Simulation summary

1. Pb<sub>4</sub>Al<sub>6</sub>O<sub>12</sub>Te (I-43m): r2SCAN theoretical density 5.22 g/cm^3, cohesive energy per atom 5.50 eV per atom
2. LiMgTa<sub>2</sub>O<sub>4</sub>F (P-6c2), temperature: 300: Boltzmann equation in PET-MAD, on a structure that the potential relaxed and DFT didn't wave-like tunneling fraction of κ<sub>L</sub> at room temperature from the Boltzmann transport equation with a machine learning potential 4.09 %, relative contribution of four-phonon processes to the scattering of heat-carrying modes at room temperature, from the Boltzmann transport equation with a machine-learned potential 5.7 %, κ-weighted median phonon MFP (MLIP, BTE, 300 K) 41.2 nm, lattice thermal conductivity along the a axis at room temperature from the Boltzmann transport equation with a machine learning interatomic potential 18.79 W m-1 K-1, phononic thermal conductivity κ<sub>ph</sub> parallel to the crystallographic b axis at room temperature from the BTE with a machine learning potential (MLP) 18.79 W m-1 K-1, MLIP-based BTE lattice thermal conductivity along c at room temperature 4.04 W m-1 K-1
3. MgBr<sub>2</sub> (P4<sub>2</sub>/mnm): HSE06 E<sub>f</sub> -1.59 eV per atom; vs experiment: MgBr2 (hexagonal, P-3m1): formation enthalpy -524.3 kJ/mol (298 K)
4. HfTi<sub>5</sub>O<sub>12</sub> (Cmmm): r2SCAN with independent particles and HSE06's gap, where absorption reaches 1 per μm (remark: by direct transitions alone, 0.52 eV above the indirect gap) photon energy at which the absorption coefficient reaches 1 μm⁻¹ 4.06 eV
5. BiInO<sub>3</sub> (Pna2<sub>1</sub>): HSEsol theoretical E<sub>gap</sub> 4.16 eV
6. LiLa2NbO6 (P21/c): r2SCAN G-modulus 57 GPa, tensile modulus 144 GPa
7. ZnGeAs<sub>2</sub> (Pna2<sub>1</sub>): HSE06 cell volume per atom 22.8 A^3/atom; vs experiment: ZnGeAs2 (I-42d): volume 22.40 Å³/atom (diffraction)
8. NiCu<sub>2</sub>ZnGa (I4mm): r2SCAN theoretical density 8.84 g/cm^3, energy relative to competing phases 52 meV atom⁻¹, cohesive energy per atom 3.52 eV per atom, DOS(E<sub>F</sub>) 0.31 per eV per atom